Computed values

[BEEF-vdW] GaMnGe [P4/nmm], -0.8% strain applied along the [100] axis (remark: doubtful): cell volume per atom = 15 Å³/atom
[PET-MAD-S 1.6 (machine-learned potential)] BAlPSb [R3m]: cell volume per atom = 19 Å³/atom
[CHGNet 0.3.0 (machine-learned potential)] magnesium dioxide [Cmcm]: cell volume per atom = 11 Å³/atom
[PBEsol0] LiRhS2 [P-3m1]: cell volume per atom = 15 Å³/atom
[BEEF-vdW] Ca2SrHf2O7 [I4/mmm]: cell volume per atom = 14 Å³/atom
[DFT-PBEsol] hafnium(II) oxide [P6̄2m]: cell volume per atom = 12 Å³/atom
[DFT-PBEsol] Ag₃CuNi [Cm], pressurized to 8 GPa: cell volume per atom = 14 Å³/atom
[rVV10] CuFeSe2 [P-4m2] (remark: not the ground state): cell volume per atom = 21 Å³/atom; vs experiment: CuFeSe2 (P-42c): volume 21.12 Å³/atom (diffraction)
[PET-OMat-S (machine-learned potential)] In₂CuAuO₄ [P6̄m2], pressurized to 4 GPa: cell volume per atom = 14 Å³/atom
[r2SCAN+SOC] Bi₂CuLa [P4/nmm]: cell volume per atom = 27 Å³/atom
[optB88-vdW] HgCd3O4 [Pmmm], +3% uniaxial strain along [010]: cell volume per atom = 14 Å³/atom
[PET-MAD-S 1.6 (machine-learned potential)] Sc₂Sr₃O₅S [P4/mmm], under biaxial strain of +0.75% in the (001) plane: cell volume per atom = 16 Å³/atom
[r2SCAN-L] half-Heusler PtMgSb, under biaxial strain of +1% in the (110) plane: cell volume per atom = 21 Å³/atom
[DFT-r2SCAN] Ag₃YMg₂ [P4/mmm]: cell volume per atom = 20 Å³/atom
[DFT-PBEsol] CuPt₂ [I4/mmm]: cell volume per atom = 14 Å³/atom
[DFT-HSE06] CsRbGeCl4 [I4mm]: cell volume per atom = 34 Å³/atom
[DFT-r2SCAN] MgNi₂Nb [P4/mmm]: cell volume per atom = 15 Å³/atom
[N12] InScS₂ [P6₃/mmc]: cell volume per atom = 21 Å³/atom
[DFT-PBEsol] CaSrO₂ [I4₁/amd]: cell volume per atom = 15 Å³/atom
[DFT-r2SCAN] chromium ditelluride [Pa3̄]: cell volume per atom = 25 Å³/atom
[PET-MAD-S 1.6 (machine-learned potential)] NbMo5 [P4/mmm]: cell volume per atom = 16 Å³/atom
[DFT-HSE06] La2W4SiGe3C2 [I4mm], +0.8% uniaxial strain along [110]: cell volume per atom = 17 Å³/atom
[r2SCAN+D4] CdZn3Te4 [P-4m2]: cell volume per atom = 30 Å³/atom
[HSE12] GaAgW [P4/nmm]: cell volume per atom = 16 Å³/atom